| formula | space group | measured | theory | remark | result |
|---|---|---|---|---|---|
| tetragonal La4ThP3S2 | #139 | - | PBEsol | - | rise of pressure for each kelvin at fixed volume and 300 K by PBEsol 2.09 MPa/K |
| GdPd4In3 | Im-3m | - | r2SCAN | the magnetic order is undecided | largest atomic moment 7.03 μB; magnetisation 0.57 T; size of the spin polarisation at Fermi level 7 %; lead of parallel spins over the best other order 3 meV per magnetic atom |
| orthorhombic Na2CoO3 | #63 | - | Slack's formula on r2SCAN's elastic constants | - | lattice thermal conductivity at 300 K by Slack's formula 2.2 W/(m K) |
| RbCuF4 | P4/mbm | - | PBE | - | net moment 0.00 μB per atom |
| orthorhombic Li4CrO4 | #63 | - | a test of r2SCAN's magnetic order (no splitting calculated) | - | mean altermagnetic splitting in HSE06 0.000 eV |
| CoPt | I41/amd | CoPt (P4/mmm): band gap 0 eV (metallic, no gap) | PBE | - | calculated band gap 0.00 eV |
| monoclinic KAgO2 | #14 | - | r2SCAN+rVV10 | - | net moment 0.00 μB per atom |
| orthorhombic RbPbCl3 (rubidium lead trichloride) | #62 | - | HSE06 | - | calculated least direct gap 3.41 eV |
| rhombohedral CsSbF6 (caesium hexafluoroantimonate) | #148 | - | r2SCANh | - | net moment 0.00 μB per atom |
| cubic Cs2NaTiF6 | #225 | - | r2SCAN | - | density 4.45 g/cm³; energy above competing phases -46 meV/atom; cohesive energy 4.59 eV/atom |
| TlAlSiTe4 | I222 | - | HSEsol | - | calculated least direct gap 1.90 eV; density 5.52 g/cm³; energy above competing phases -12 meV/atom |
| Ba(BrO3)2 | Fdd2 | - | DD-r2SCANH with spin-orbit coupling | - | calculated band gap 8.16 eV |
| monoclinic Li9Zr2N6 | #5 | - | r2SCAN | - | net moment 0.06 μB per atom |
| monoclinic Ra2BiO3I | #4 | - | r2SCAN+rVV10 | - | volume 25.9 Å³ per atom |
| triclinic GeAs4Te7 | #2 | - | rev-vdW-DF2 | - | energy of formation 0.02 eV per atom |
| orthorhombic UNpReB6 | #55 | - | r2SCAN | - | largest atomic moment 2.35 μB; lead of parallel spins over the best other order -85 meV per magnetic atom |
| monoclinic Na3Fe4S6 | #8 | - | r2SCAN | - | largest atomic moment 3.05 μB; magnetisation 0.00 T; size of the spin polarisation at Fermi level 0.0 %; lead of parallel spins over the best other order -203.5 meV per magnetic atom |
| trigonal FeZrCl6 | #149 | FeZrCl6 (P-31c): volume 25.20 Å³/atom (diffraction) | r2SCAN+U | - | volume 27.1 Å³ per atom |
| monoclinic Pt3BrCl5 | #4 | - | HSE06 | - | calculated least direct gap 2.54 eV |
| cubic MgBe3Se4 | #215 | - | r2SCAN+rVV10 | - | density 3.97 g/cm³; energy above competing phases 82 meV/atom; cohesive energy 4.03 eV/atom |
| triclinic (PI4)(PO2I2) | #1 | - | HSE06 | - | calculated band gap 1.98 eV |
| tetragonal Hf2FeRh5B2 | #127 | - | a learned potential, which relaxed it where DFT didn't | - | volume, as a learned potential alone relaxes it 13.14 Å³ per atom; formation energy, as a learned potential alone relaxes it -0.718 eV per atom; energy above rivals, as a learned potential alone relaxes it 91 meV per atom |
| tetragonal CsCuWSe4 | #85 | - | r2SCAN+rVV10 | - | density 5.73 g/cm³; energy above competing phases -19 meV/atom; cohesive energy 4.17 eV/atom |
| rhombohedral KTaF6 (potassium hexafluorotantalate(V)) | #166 | - | r2SCAN0 | - | volume 15.4 Å³ per atom |